Computed values

EuZn2P2 (P-3m1)
functional: AM05
longitudinal elastic wave velocity: 4.73 km s⁻¹
transverse sound speed cT: 2.74 km s⁻¹
TD: 338 K

rock-salt RbI (Fm-3m)
functional: MS2
atomic volume: 50.2 Å³ per atom
expt.: volume = 49.47 Å³/atom (diffraction)

zircon (ZrSiO4), structure from r2SCAN relaxation
functional: HISS
calculated bandgap: 7.43 eV
expt.: band gap = 6.5 eV (body-centred tetragonal, approximate)

NdPO4 (P21/c)
functional: RPBE
C33: 110 GPa
C44: 45.5 GPa
C66: 47.3 GPa

Heusler Pd2MnSn
functional: r2SCAN+D3
spin moment at the Mn site: 4.18 μB
expt.: ordered moment = 4.23 μB (for Mn, magnetic and neutron diffraction study)

CaGa2O4 (Pna21), geometry optimized at the r²SCAN-D4 level
functional: DFT-r2SCAN
optical permittivity ε_opt: 3.30

spinel ZnGa2O4 (Fd-3m)
functional: HSEsol
C33: 289 GPa
C44: 124 GPa
C66: 124 GPa

Co2SiO4 (Pnma)
functional: BLYP
remark: in its own antiferromagnetic order
net magnetization: 0.00 μB/atom

Re2C (P63/mmc)
functional: vdW-DF-cx
unit-cell edge length a: 2.841 Å
c lattice constant: 9.846 Å
expt.: a = 2.842, c = 9.858 Å (powder XRD)

half-Heusler LaPdBi
functional: PBE0
unit-cell edge length a: 6.908 Å
expt.: a = 6.82 Å

Th3P4-type Nd3Te4
functional: AM05
atomic volume: 29.6 Å³ per atom
expt.: volume = 29.95 Å³/atom (diffraction)

rock-salt NaF
functional: BLYP
unit-cell edge length a: 4.714 Å
expt.: a = 4.634 Å (villiaumite, rock salt, 298 K, X-ray diffraction)

Ti3GeC2 MAX phase
functional: SCAN
atomic volume: 12.2 Å³ per atom

Rb(H2SeO3)(HSeO3) (P212121)
functional: rev-vdW-DF2
atomic volume: 13.7 Å³ per atom
expt.: volume = 13.84 Å³/atom (diffraction)

rock-salt TaC
functional: optB88-vdW
atomic volume: 11.2 Å³ per atom
expt.: volume = 11.04 Å³/atom (diffraction)

H4B2O4 (P21/c)
functional: LAK
unit-cell edge length a: 7.319 Å
cell parameter along the b axis: 7.677 Å
c lattice constant: 6.783 Å
β: 113.84 degrees

Pd(IO3)2 (Pbca), on the r2SCAN+rVV10 structure
functional: G0W0 from r2SCAN, plus r2SCAN's shift by spin-orbit coupling
calculated lowest direct bandgap: 2.87 eV

antifluorite K2Se, cell and ions relaxed in r2SCAN+rVV10
functional: an optimally tuned hybrid with spin-orbit coupling
calculated bandgap: 4.45 eV

CaNb2O6 (Pbcn)
functional: optB88-vdW
unit-cell edge length a: 15.025 Å
cell parameter along the b axis: 5.810 Å
c lattice constant: 5.237 Å
expt.: a = 14.926, b = 5.752, c = 5.204 Å (diffraction, on the paper's own axes)

SmBiW2O9 (Pnma)
functional: RPBE
atomic volume: 15.2 Å³ per atom
expt.: volume = 14.09 Å³/atom (293 K, diffraction)

rock-salt RbF (Fm-3m), cell and ions relaxed in r2SCAN+rVV10
functional: DFT-r2SCAN
remark: of the electrons alone, at long wavelengths
refractive index: 1.44
birefringence: 0.000
expt.: refractive index = 1.396 (at 589 nm, 298 K)

gamma′-Ni3Al (Pm-3m)
functional: r2SCAN+D4
atomic volume: 10.9 Å³ per atom

Li2O (Fm-3m)
functional: AM05
C33: 204 GPa
C44: 56.8 GPa
C66: 56.8 GPa
expt.: C44 = 59 GPa (300 K, inelastic neutron scattering)

RuGa2 (Fddd)
functional: rev-vdW-DF2
enthalpy of formation: -0.36 eV atom⁻¹
expt.: formation enthalpy = -123 kJ/mol (give or take 0.017, by direct synthesis calorimetry)

Ce3Al (P63/mmc)
functional: SCAN
longitudinal elastic wave velocity: 3.12 km s⁻¹
transverse sound speed cT: 1.78 km s⁻¹
TD: 194 K

wadeite-type K2Si4O9
functional: optB86b-vdW
atomic volume: 12.2 Å³ per atom
expt.: volume = 12.00 Å³/atom (diffraction)

K3Ta2AsSe11 (Cc)
functional: r2SCAN+D4
calculated lowest direct bandgap: 1.54 eV

La3S4 (I-43d)
functional: PBE0
unit-cell edge length a: 8.716 Å
expt.: a = 8.724 Å (single crystal, 300 K)

1T-SnSe2 (P-3m1)
functional: optB86b-vdW
unit-cell edge length a: 3.857 Å
c lattice constant: 6.106 Å
expt.: a = 3.811 Å (CdI2 type (C6))

Eu3Sb4S9 (Pnma)
functional: DFT (LDA)
net magnetization: 1.29 μB/atom

lawsonite (CaAl2Si2O7(OH)2·H2O) (Cmcm)
functional: rVV10
unit-cell edge length a: 5.884 Å
cell parameter along the b axis: 8.899 Å
c lattice constant: 13.263 Å
expt.: a = 5.854, b = 8.797, c = 13.139 Å (diffraction, on the paper's own axes)

zinc-blende InP (F-43m)
functional: DFT (LDA)
longitudinal elastic wave velocity: 4.88 km s⁻¹
transverse sound speed cT: 2.63 km s⁻¹
TD: 297 K
expt.: longitudinal speed of sound = 5.13 km/s (zincblende, 300 K), transverse speed of sound = 3.08 km/s, Debye temperature = 321 K